Computed values

HfTaGaC in P-3m1, no. 164 by MS1 → density of states within about 0.2 eV of the Fermi level 0.270 states/eV per atom
ordered Zr0.5Ti0.5Se2 in P2/m, no. 10 by DFT-HSE06 (remark: doubtful: it includes the strain energy of another functional's geometry) → formation energy -1.40 eV per atom
BaSi2 in P4_332, no. 212 by HSE03 → calculated band gap 0.25 eV; vs measured: BaSi2 (Pnma): band gap 1.24 eV (diffuse reflectance)
HgO in I4/mmm by DFT (LDA) → volume 13.7 Å³ per atom; vs measured: HgO (Imm2): volume 16.13 Å³/atom (diffraction)